Simulation summary

crystal  space group  system  theory  remark  result  expt.
MoWS$_4$  #12  external pressure of 6 GPa  PBE+D3(BJ)  doubtful  electron effective mass m* 0.48 m_e  -
CdZnSSe  #6  uniaxial ε_[010] = +2%, ε$_⊥$ = 0  HSE06@PBE  -  calculated lowest direct bandgap 1.818 eV  Cd0.5Zn0.5S0.5Se0.5 (wurtzite, P63mc): band gap 2.45 eV (film, 300 K, optical transmission)
cubic SrTiO3  Pm-3m  -  RPBE  -  bulk modulus B 151 GPa  bulk modulus 177 GPa (cubic perovskite, 298 K)
Li4Cu2GeSb  P-4m2  +2.4% biaxial strain in the (100) plane  MACE-MPA-0 (machine-learned potential)  -  mean atomic volume 15.2 A^3/atom  -
SnGe$_3$Se$_2$Te$_2$  #6  biaxial ε$_∥$ = -1%, (001) plane  rev-vdW-DF2  -  cell parameter a 4.435 Å; cell parameter along the b axis 4.087 Å; unit-cell edge length c 11.72 Å; mass density 5.859 g/cm3; ⟨d$_{NN}$⟩ 2.708 Å; minimum first-shell coordination distance d$_{min}$ of Sn 2.772 Å  -
As$_2$O$_3$  #164  -  PBE  -  mean atomic volume 11.9 A^3/atom  As2O3 (P21/c): volume 16.34 Å³/atom (298 K, diffraction)
HfSiO4  Pmc21  -  PBEsol  doubtful: it includes the strain energy of another functional's geometry  E$_{form}$ -2.95 eV atom⁻¹  HfSiO4 (hafnon (zircon structure), I41/amd): formation enthalpy -2050.6 kJ/mol (298 K, drop solution calorimetry)
MnLiF$_3$  #148  -  WC  not the ground state  largest local magnetic moment (spin contribution) 4.462 Bohr magnetons  -
Ag$_7$InO$_4$  #10  -  PBE+D3(BJ)  doubtful: the gap is so narrow that the bands may be inverted  m$_h$* (harmonic average over directions) 0.698 m_e  -
β-AgLi  #221  -  SevenNet-0 (machine-learned potential)  -  E$_{form}$ -0.22 eV atom⁻¹  -
CsCl-type RuHf  -  -  optB88-vdW  -  E$_{form}$ -0.86 eV atom⁻¹  formation enthalpy -183.6 kJ/mol (calorimetry)
SrPbTi2O6  I-42m  +3% uniaxial strain along [001]  r²SCAN  -  calculated lowest direct bandgap 2.206 eV  -
Ga2S3  R-3c  -  HSE06  -  calculated energy gap 1.30 eV  Ga2S3 (Cc): band gap 3.2 eV
NiCoMnGe  #216  -  SevenNet-l3i5 (machine-learned potential)  -  stiffness matrix element C11 169.4 GPa; stiffness matrix element C12 193.1 GPa; stiffness matrix element C44 32.90 GPa  -
MgSiN2  R-3m  -  LDA  -  relative total energy (Pna21 phase taken as zero) 203.7 meV/atom  -
ZnCd$_2$BeSe$_4$  #6  biaxial ε$_∥$ = -0.75%, (100) plane  PBE  -  electron effective mass m* 0.11 m_e  -
PtNa$_2$O$_3$  #70  biaxial ε$_∥$ = -3%, (001) plane  PBE  -  mean atomic volume 11.1 A^3/atom  unstrained PtNa2O3 (Fddd): volume 11.17 Å³/atom (diffraction)
NiPtGeSi  #6  -  optB88-vdW  -  mean atomic volume 14.8 A^3/atom  -
CaF2  Fm-3m  -  PET-MAD-S 1.6 (machine-learned potential)  -  mean atomic volume 13.5 A^3/atom  volume 13.59 Å³/atom (298 K, diffraction)
Ag$_3$LiO$_2$  #72  biaxial ε$_∥$ = -1%, (001) plane  SevenNet-l3i5+D3(BJ) (machine-learned potential)  -  mean atomic volume 13.8 A^3/atom  unstrained Ag3LiO2 (Ibam): volume 14.10 Å³/atom (diffraction)
CuMn2AsSe4  Cm  -2% biaxial strain in the (001) plane  PBEsol  -  mean atomic volume 22.1 A^3/atom  -
CdSb  #61  biaxial ε$_∥$ = +1.5%, (001) plane  vdW-DF-C09  -  mean atomic volume 29.2 A^3/atom  unstrained CdSb (Pbca): volume 28.46 Å³/atom (diffraction)
AuNiPdGe  P3m1  on the lattice of AuNiPdSn  PBEsol  -  ⟨d$_{NN}$⟩ 2.556 Å; average distance from the Ge site to its 3 nearest neighbors 2.363 Å  -
NiMnLa$_2$O$_6$  #225  -  PBE  -  largest local magnetic moment (spin contribution) 2.596 Bohr magnetons  NiMnLa2O6 (double perovskite): ordered moment 3 μB (ceramic, for Mn, neutron diffraction)